DFT results

Task: estimate the r²SCAN+rVV10 on rescaled PBEsol geometries result for a (301) slab of cubic NiAl [Pm3̄m] (off-axis (100) (Al termination), non-reconstructed, step termination of lowest PBEsol energy at midpoint μ, min. coordination 8 at Al, aluminum deficiency of 0.5 atoms/period after accounting for bulk and terraces) (remark: not checked against measurements).
Answer: E_vac − E_F 4.33 eV
Measurements on NiAl (CsCl structure (B2), Pm-3m) find a work function of 4.81 eV ((110) face, photoemission low-energy cutoff).

Task: estimate the ωB97M-V//ωB97X-D3(BJ) result for the gas-phase dissociation AlMe2(OSiMe3)⁻ → AlMe2 + OSiMe3⁻ (remark: not checked against measurements; the ion is at best metastable).
Answer: dissociation energy (T = 0 K) 2.93 eV

Q: What does r²SCAN+rVV10 give for one Ru atom on free-standing monolayer h-BN with a 21.8° tilt boundary of pentagons and heptagons, with B-B bonds (remark: this method missed its lab check)?
A: The adsorption energy at the most stable site, relative to the isolated atom (positive = bound) is 1.90 eV, the saddle-point energy for passing through, measured from the free-atom limit is 0.65 eV, the energy change on moving one Ru atom from the bulk to its most stable site is 4.77 eV, the E_TS for penetration vs. bulk Ru is 7.32 eV, the energy of the most strongly bound site measured from the adatom state on the pristine sheet is -1.02 eV and the transition-state energy of through-layer migration, adatom on the pristine layer as reference is 1.54 eV.

Task: estimate the rev-vdW-DF2 on r²SCAN+rVV10 geometries result for one CO2 molecule in Si₄O₅N₂ in the amorphous state (at the migration bottleneck of one glass model, inside a ring with 6 Si, 3 N and 3 O members, centred 1.77 Å from the nearest atom before gas insertion, tightest contact 2.40 Å from guest C to host O) (remark: not checked against measurements; a learned potential made the glass; for the intact gas, which may also react with the glass).
Answer: permeation barrier (highest point on the lowest-barrier path through the glass, relative to the free gas) 1.48 eV and diffusion energy barrier ΔE_diff (top of the easiest pathway through the glass, with the lowest-energy site as zero) 1.89 eV

Q: What does harmonic transition-state theory on rev-vdW-DF2 give for splitting of surface-bound Ir(CF₃C(O)CC(CF₃)O)(CO)₂ into surface-bound Ir(CO)₂ and CF₃C(O)CC(CF₃)O on iridium(111) (remark: this method missed its lab check on barriers; the barrier may be far too high, as the path may not begin at the reactant's lowest pose)?
A: The lg(k_fwd/s⁻¹) at 200 °C is 8.0, the lg(k_fwd/s⁻¹) at 300 °C is 8.9, the lg(k_fwd/s⁻¹) at 400 °C is 9.6 and the log10 of the reverse rate constant in s⁻¹ at 300 °C, per site at unit coverages is 8.8.

Task: estimate the ωB97M-V//ωB97X-D3(BJ) result for the reaction CF₂BrCF₂Br(g) + e⁻ → CF₂BrCFBr⁺(g) + F(g) + 2e⁻ (parent molecule: 1,2-dibromotetrafluoroethane).
Answer: thermodynamic threshold (T = 0 K) 13.34 eV

Task: estimate the r²SCAN+rVV10 result for the band of the antisymmetric deformation of CH3 bonded to Si (6 modes per cell) at the reacting site after the step Si-H* + SiMe3Cl → Si-SiMe3* + HCl on dimerized Si(100) slab (2×1 reconstruction, one terminal H per dimer atom) (in-plane cell area of 1.2 nm²) (remark: the product may have lower forms).
Answer: position of the band's lowest-lying mode in the harmonic approximation 1428 cm-1 and harmonic wavenumber of the highest mode in the band 1452 cm-1

Q: What does B2GP-PLYP-D3(BJ)//ωB97X-D3(BJ) give for the gas-phase dissociative electron attachment e⁻ + Al(nPr)Cl2 → AlCl2⁻ + nPr (remark: not checked against measurements)?
A: The thermodynamic threshold (T = 0 K) is 1.06 eV.

Q: What does r2SCAN meta-GGA give for a free-standing (111) nanofilm (thickness 0.66 nm) of cubic ZrN [Fm3̄m] (conduction along [101̄] at 300 K, 5 layers of atoms, each face ending in zirconium) (remark: not checked against measurements; magnetic here, unlike the bulk, perhaps spuriously)?
A: The Sharvin conductance per unit width is 4.72 G₀/nm, the specific ballistic conductance G_b/A is 0.553 ×10¹⁵ S/m², the conductance per unit cross section relative to bulk in the ballistic limit is 0.490, the conductivity ratio σ/σ_bulk assuming equal, constant relaxation times is 0.158 and the percentage of ballistic conductance carried by majority-spin electrons is 23 %.

Q: What does scalar-relativistic MP2 give for the isolated neutral S–Cu diatomic system (state: lowest found, energy reference: free atoms) (remark: not checked against measurements)?
A: The interaction energy ΔE_int at 1.2 Å is 21.42 eV, the interaction energy ΔE_int at 1.3 Å is 12.20 eV, the interaction energy ΔE_int at 1.4 Å is 6.119 eV, the interaction energy ΔE_int at 1.5 Å is 2.187 eV, the interaction energy ΔE_int at 1.6 Å is -0.245 eV and the interaction energy ΔE_int at 1.8 Å is -2.440 eV.

Task: estimate the r2SCAN meta-GGA result for the tetragonal polymorph of HfO₂ (P42/nmc) with cerium replacing 12.5% of the host cations (in-plane lattice fixed to the polar phase's (111) plane at 0% biaxial strain, most stable orientation of this phase, one Hf₂₈Ce₄O₆₄ special quasirandom structure) (remark: not checked against measurements; the tetragonal cell is distorted, and is tetragonal only on average).
Answer: mean electronic dielectric constant 5.06

Q: What does rev-vdW-DF2 give for adsorbed CH₃F on the Ni-terminated (100) surface of δ-Ni₂Si (axis convention b < a < c) (remark: this method missed its lab check)?
A: The surface binding energy of the adsorbate, E_b (negative if bound) is -0.37 eV and the formation energy relative to CH₄(g), HF(g) and H₂(g) is 0.74 eV.

Q: What does PBE0-D3(BJ) give for gaseous AlH(CH3)F?
A: The Al-C coordination bond length, from central Al to ligand C is 1.936 Å, the Al-F coordination bond length, from central Al to ligand F is 1.655 Å, the Al-H coordination bond length, from central Al to ligand H is 1.578 Å, the Knizia IAO charge on the central Al atom is 1.25 e and the QTAIM charge on the central Al atom is 2.35 e.

Q: What does HSE06 on r²SCAN geometries give for a Zn atom (bonded to 5 O; 2.47 Å from the defect) at interstitial H (charge -1; as a hydroxyl; nearest metals Zn at 2.5 Å, Zn at 2.5 Å, Ga at 2.7 Å, In at 2.9 Å and Ga at 3.0 Å) in amorphous InGaZnO4 (remark: such values missed their lab check; a learned potential made the glass; it may ionize in a larger cell; metals trap two of the electrons, and in HSE06 such forms are almost never as stable as charge +1)?
A: The ⁶⁷Zn C_Q is -31.3 MHz.

Q: What does HSE06 hybrid DFT give for Fe on the Si site in 4H-SiC (4H polytype, charge +1, spin 3/2, on the hexagonal site of Si, about C3v symmetry, nucleus: C with 3 Si at 1.87 to 1.88 Å and 1 Fe at 1.94 Å, 1.94 Å from the atom with the most spin) (remark: the ground state is unsure)?
A: The isotropic HFCC for ¹³C is 13.0 MHz, the ¹³C anisotropic hyperfine parameter b (A∥ = a + 2b) is 6.02 MHz, the N↑ − N↓ in the atom's Voronoi cell is 0.156 electrons, the PAW-sphere s spin population of the atom is 0.007 electrons and the PAW-sphere p spin population of the atom is 0.067 electrons.

Q: What does optB88-vdW//rev-vdW-DF2 give for the reaction RuH2(PF3)4(g) + Al(CH3)3(g) → RuAl(s) + 4 PF3(g) + 1/2 C2H6(g) + 2 CH4(g) (remark: this method missed its lab check, putting depositions too far uphill)?
A: The ΔE_el for the reaction is -0.66 eV, the Gibbs free energy change at 200 °C for gaseous reactants and products each at 1 bar is -3.59 eV, the Gibbs free energy change at 300 °C for gaseous reactants and products each at 1 bar is -4.18 eV and the Gibbs free energy change at 400 °C for gaseous reactants and products each at 1 bar is -4.76 eV.

Task: estimate the ωB97X-D3(BJ) result for the gas-phase protolysis HfCl4 + N2H4 → Hf(NH2NH)Cl3 + HCl.
Answer: length of the newly formed Hf–N bond in the first product 2.00 Å, Mayer's bond order for the new hafnium-nitrogen bond in the first-listed product 1.42, Hirshfeld partial charge on the Hf atom of the first product 0.63 e, length of the newly formed H–Cl bond in the second product 1.28 Å and Mayer bond order between the newly bonded H and Cl atoms in the second product 0.99

Q: What does transition-state theory on HSE06-D3(BJ)//r²SCAN+rVV10 give for Si3H8 adsorbed on amorphous Si2N2O with 1.7 NH2, 3.4 OH and 3.4 NH per nm² (1.18 nm² cell, gas at 10 Pa) (remark: not checked against measurements; one patch of a glass that a learned potential made; the slab has a lower form)?
A: The log10 of the fractional coverage of physisorbed or chemisorbed intact molecules in equilibrium with the gas at 250 °C, not counting reactions is -6.9.

Task: estimate the ωB97M-V//ωB97X-D3(BJ) result for the gas-phase dissociative electron attachment e⁻ + SiH2F(NsBu2) → SiH2F⁻ + NsBu2 (remark: not checked against measurements).
Answer: thermodynamic threshold (T = 0 K) 2.67 eV

Task: estimate the transition-state theory on rev-vdW-DF2//r²SCAN+rVV10 result for the reaction O-[C3H9Si]* + MoCl5 → O-MoCl4* + [C3H9Si]Cl at a full inhibitor layer of (dimethylamino)trimethylsilane (bound by SiMe3(NMe2) + H* → SiC3H9* + C2H7N; 2.5 per nm²), less one molecule per cell, on disordered RuO₂ on Ru(0001) with an OH density of 3.8 nm⁻² (ruthenium native-oxide model) (surface cell area 1.57 nm², p = 10 Pa) (remark: not checked against measurements; a surface atom is drawn up, over an unknown barrier; an unconfirmed saddle; its electronic state is in doubt; one patch of a glass that a learned potential made; other bonds change too; with estimated vibrations).
Answer: log₁₀ of the net reaction rate per surface site (s⁻¹) at 250 °C, side reactions ignored -10.3, log₁₀ of the net reaction rate per surface site (s⁻¹) at 400 °C, side reactions ignored -8.4 and log₁₀ of the net reaction rate per surface site (s⁻¹) at 550 °C, side reactions ignored -7.2

Task: estimate the r²SCAN-D4//ωB97X-D3(BJ) result for the gas-phase dissociation TiCl3 → TiCl2 + Cl (remark: not checked against measurements).
Answer: bond cleavage energy at 0 K 4.70 eV

Task: estimate the rev-vdW-DF2//r²SCAN+rVV10 result for the reaction Co(Me2amd)2* → Co(Me2amd)2(g) (Me2amd = N,N'-dimethylacetamidinate) at the added Co atom (originally bonded to 4 Cl) on CoCl₂(101̄4) with a single extra CoCl₂ formula unit (surface area of 1.49 nm² per cell) (remark: not checked against measurements; another spin state is close in energy; its electronic state is in doubt).
Answer: energy cost of releasing the etch product from the surface into the gas phase 2.55 eV

Task: estimate the r²SCAN+rVV10 result for single titanium atom on free-standing graphene with a divacancy whose 4 rim carbons each carry one H (at the highest point of the minimum-energy path through the sheet).
Answer: E_def(sheet) 2.93 eV

Task: estimate the LAK on r²SCAN geometries result for an O atom (bonded to 3 In and 1 Zn; to 2 In and 1 Zn without the defect; 3.49 Å from the defect) at interstitial H (charge +1; as a hydroxyl; nearest metals In at 2.6 Å, In at 2.6 Å, In at 2.7 Å, In at 2.8 Å and In at 2.8 Å) in In-Zn-O in the amorphous phase (In:Zn at. ratio 1:1) (remark: such values missed their lab check; a learned potential made the glass; includes a lasting rearrangement of the glass).
Answer: oxygen-17 quadrupolar coupling C_Q 2.45 MHz

Task: estimate the r2SCAN meta-GGA result for Y on the Al site in monoclinic Al₇BN₈ [Cm] (alloy with ordered site occupancy, 4b crystallographic site with 4 adjacent nitrogen atoms, 1.90 Å away on average).
Answer: unpaired electron number in the q = +3 state 1, unpaired electron number in the q = +2 state 0.0, unpaired electron number in the q = 0 state 0.0, unpaired electron number in the q = -1 state 1, unpaired electron number in the q = -2 state 0.0 and μ_Y in the PAW sphere at defect charge state q = +3 0.03 μB

Q: What does transition-state theory with Eckart tunneling on ωB97M-V//ωB97X-D3(BJ) give for the gas-phase addition MoO2Cl2 + H2O → MoO(OH)2Cl2 (remark: not checked against measurements; may be far slower at low pressure)?
A: The log10(k_∞/k_coll) at 100 °C is -15.0, the log10(k_∞/k_coll) at 200 °C is -12.9, the log10(k_∞/k_coll) at 300 °C is -11.5 and the log10(k_∞/k_coll) at 400 °C is -10.5.

Task: estimate the HSE06 hybrid DFT result for Li on the In site in zinc-blende InP (total magnetization (μB): 0 for q = 0, 1 for q = -1).
Answer: generalized coordinate change ΔQ, charge states 0/-1 11.69 amu^½ Å and maximum ionic displacement between the 0 and -1 charge states 0.98 Å

Q: What does vdW-DF2 give for C2H4 adsorbed on bare Co(0001) (coverage 1.19 per nm², intact)?
A: The d_min(C_ads-Co_surf) is 2.23 Å.

Q: What does B3LYP-D4/C-PCM with no outer waters give for aqueous [AsO3(HO2)]²⁻ (tetrahedral, singlet, ligand bound by 1 O, protonated at O; ligand, in any protonation state: peroxide)?
A: The d(As–O_ligand) is 1.887 Å, the shortest bond length from As to oxo is 1.674 Å and the longest bond length from As to oxo is 1.690 Å.

Q: What does rev-vdW-DF2 give for adsorbed H atom on CO-precovered Rh(111), CO precoverage 7.9 × 10¹⁴ cm⁻² (in-plane cell area 1.01 nm²) (remark: this method missed its lab check on clean surfaces)?
A: The formation energy referenced to gas-phase H₂ is -0.33 eV and the change in adsorbate binding energy from the clean surface (positive = weakened, negative = strengthened) is 0.19 eV.

Task: estimate the r²SCAN+rVV10 result for one CO molecule in organosilicate glass (SiCOH) with two methyl groups to three Si (modelled as Si27C18O45H54) (at one cell's bottleneck, centred 2.22 Å from the nearest atom of the undisturbed glass, closest contact C to H 2.38 Å, at the transition state) (remark: the glass is a bond-switching model; a lower path may be missing; the top is approximate, as no saddle converged).
Answer: guest harm. vib. freq. (highest, glass fixed) 2180 cm-1, 2nd highest harmonic frequency of the guest (host atoms fixed) 170 cm-1, 3rd highest harmonic normal-mode frequency of the gas species with the glass network fixed 120 cm-1, 4th highest harmonic frequency of the guest (host atoms fixed) 80 cm-1 and 5th highest harmonic frequency of the guest (host atoms fixed) 50 cm-1

Task: estimate the RPBE//rev-vdW-DF2 result for BN(CH₃)₂* → N(CH₃)₂* + B* on Mo(110).
Answer: activation energy (E_a) relative to the adsorbed reactant state 1.38 eV